Y2Pt4PbGa (P-31m); SevenNet-l3i5 (machine-learned potential); Voigt–Reuss–Hill shear modulus 32.31 GPa; VRH-averaged elastic modulus E 88.48 GPa; maximum zone-centre phonon frequency ω_max of the modelled cell 183.0 1/cm; energy relative to the P-3m1 ordering -6.496 meV per atom; Poisson's ratio (Voigt–Reuss–Hill average) 0.369; longitudinal sound velocity vl (polycrystalline) 3.516 km/s
Mg2SnS4 (Fd-3m); DFT-r2SCAN (remark: doubtful); hole conductivity effective mass (directional harmonic mean) 0.427 mₑ
C2CaFe2 (No. 139), pressure: 2 GPa; PBEsol+DMFT; largest long-lived d-shell local moment in the paramagnetic state 0.177 μB; largest instantaneous d-shell magnetic moment 1.681 μB; quasiparticle mass enhancement factor m*/mb 1.271
AgGaS2 (No. 156), +3% [11-20] uniaxial strain; SCAN+rVV10; theoretical band gap 0.98 eV; vs measured: unstrained AgGaS2 (chalcopyrite, I-42d): band gap = 2.7 eV (298 K)
ordered Sn2PbS1.5Te1.5 (No. 156); PET-OMat-S (machine-learned potential); enthalpy of formation -0.38 eV atom⁻¹
Cd3BeS2Te2 (Pm), +1.5% biaxial strain in the (001) plane, other dimensions held; PET-OMat-S (machine-learned potential); energy relative to the unstrained structure 3.927 meV per atom; mean in-plane normal stress in the tension-positive convention 1.477 GPa
B4Mn (No. 58), uniaxially strained by +2.25% along [100], zero transverse strain; AM05; net spin moment 0.10 μB/atom
ReS8TiV2 (No. 25); v2-sregTM; DOS near EF (about ±0.4 eV) 0.244 states/eV per atom; DOS spin polarization near EF 37.03 %; maximum site-projected spin moment 0.836 μB
F5MnTl2 (No. 123); PET-OMat-S (machine-learned potential); stiffness matrix element C44 5.34 GPa; Poisson's ratio (Voigt–Reuss–Hill average) 0.335; longitudinal sound velocity vl (polycrystalline) 2.446 km/s; shear sound speed (polycrystalline) 1.219 km/s; Debye temperature from elastic constants 149.8 K
GaMg4Zn (No. 123), uniaxially strained by +3% along [100], zero transverse strain; SCAN+rVV10; theoretical band gap 0.00 eV
AgAlCu4 (No. 12); DFT-PBEsol (remark: without LO-TO splitting); maximum zone-center phonon frequency (no LO-TO splitting) 300 1/cm
LaNbO4 (No. 141), fixed LuNbO4 cell; DFT-PBEsol; theoretical band gap 4.13 eV; vs measured: unstrained LaNbO4 (monoclinic fergusonite, C2/c): band gap = 4.35 eV (powder, UV-vis diffuse reflectance)